When AgFe (P4/mmm) is calculated with MACE-MPA-0 (machine-learned potential), the volume is 15.1 A^3/atom. When indium manganite (MnInO3) (R3) (4 GPa) is calculated with PBEsol, the total magnetic moment per atom is 0.20 μB per atom. We ran r²SCAN+rVV10 on CrF2 (P21/c) (+1.2% biaxial strain in the (100) plane) and found that its max. atomic spin moment ms is 3.097 μ_B, its elastic strain energy is 0.990 meV/atom and its mean in-plane stress σ∥ (positive = tensile) is 1.039 GPa. In the lab, unstrained CrF2 (distorted rutile, P21/c) shows an ordered moment of 3.96 μB (for Cr). We ran r2SCAN on SrBaHfTiO6 (P4/mmm) (on the lattice of SrBaHfZrO6) (remark: doubtful) and found that its reciprocal of the direction-averaged inverse hole effective mass is 1.507 m_e. We ran PET-OMat-S (machine-learned potential) on NbTa2Ge6 (C222) ((010)-plane biaxial strain: +3%, cell clamped out of plane) and found that its elastic strain energy is 32.23 meV/atom and its mean in-plane stress σ∥ (positive = tensile) is 9.700 GPa. When SnZrSr2O6 (Fm-3m) is calculated with PBEsol, the calculated energy band gap is 4.13 eV. When ordered InGa0.5Al0.5O3 (R3) (uniaxial [11-20] strain of +3%, laterally clamped) is calculated with PBEsol, the elastic strain energy is 9.469 meV/atom and the applied uniaxial stress (σ > 0 for tension) is 9.671 GPa. When magnetite (Fe3O4) (Fd-3m) is calculated with optB86b-vdW, the calculated energy band gap is 0.00 eV. When fluorite-type CoSi2 (Fm-3m) (-1% biaxial strain in the (001) plane) is calculated with vdW-DF, the lowest zone-center optical phonon frequency (negative if imaginary) is 292.8 1/cm. When TiTaC2 (P4/mmm) is calculated with revPBE, the E_form is -0.83 eV per atom. When Ba2TiSnO6 (P4/mmm) (-1% biaxial strain in the (001) plane) is calculated with PBEsol, the volume is 13.2 A^3/atom. When Pb3CGe2 (I-4m2) is calculated with PBEsol, the density is 8.090 g/cm³, the avg. NN distance rNN is 2.542 Å, the cell parameter a is 4.185 Å, the lattice parameter c is 18.26 Å and the first-shell ⟨d⟩ at the Pb site is 2.542 Å. When In4GaP3Sb2 (R3m) (-3% biaxial strain in the (11-20) plane) is calculated with PBEsol, the cell parameter a is 4.204 Å, the lattice parameter c is 51.29 Å, the density is 5.347 g/cm³, the avg. NN distance rNN is 2.531 Å, the shortest bond length from In to its first coordination sphere is 2.495 Å and the longest In bond length in the first coordination shell is 2.756 Å. When TiW3NbN5 (P3m1) is calculated with r2SCAN, the mean density of states in a window of roughly ±0.2 eV centred on EF is 0.428 states/eV per atom. When ordered GaAs0.5Sb0.5 (P3m1) is calculated with PBEsol, the lowest zone-center optical phonon frequency (negative if imaginary) is 40.76 1/cm. When copper gallium telluride (CuGaTe2) (P4/mmm) is calculated with PBEsol, the E_form is -0.09 eV per atom. Experimentally, CuGaTe2 (I-42d) has a formation enthalpy of -168.2 kJ/mol. When lead(II) bromide (PbBr2) (Cmce) is calculated with GW (G₀W₀@PBE), the calculated energy band gap is 3.69 eV. In experiments on PbBr2 (Pnma), the band gap is 4.23 eV (from exciton spectrum). We ran GFN1-xTB (tight binding) on TiSi3Ge4 (P-43m) (remark: without LO-TO splitting) and found that its highest-frequency Γ mode without LO–TO splitting is 304 1/cm. When luzonite-type Al0.25Ga0.75As is calculated with PBE, the Voigt-Reuss-Hill Poisson ratio ν_VRH is 0.234, the HV (empirical estimate) is 6.135 GPa, the longitudinal acoustic velocity (polycrystalline average) is 4.997 km s⁻¹, the S-wave velocity of the polycrystalline material is 2.943 km s⁻¹ and the θD^el is 338.0 K. We ran PET-OMat-S (machine-learned potential) on Co8NbTi3 (P-4m2) and found that its bulk modulus K is 184 GPa. When VGaC2 (P3m1) is calculated with LDA (remark: doubtful: the average over energy may be far from the value at the Fermi level itself, and can even change the other way), the mean density of states in a window of roughly ±0.4 eV centred on EF is 0.367 states/eV per atom. We ran PBE on BiSnCa4 (P4mm) and found that its mean density of states in a window of roughly ±0.2 eV centred on EF is 0.750 states/eV per atom. When FeNi3 (Pmmn) is calculated with EAM (force field), the volume is 10.5 A^3/atom. In the lab, FeNi3 (Pm-3m) shows a volume of 11.14 Å³/atom (diffraction). We ran PET-OMAD-S (machine-learned potential) on ordered Ge0.75Si0.25 (C2/m) (biaxial ε∥ = +0.8%, (100) plane) and found that its lowest zone-center optical phonon frequency (negative if imaginary) is 83.77 1/cm.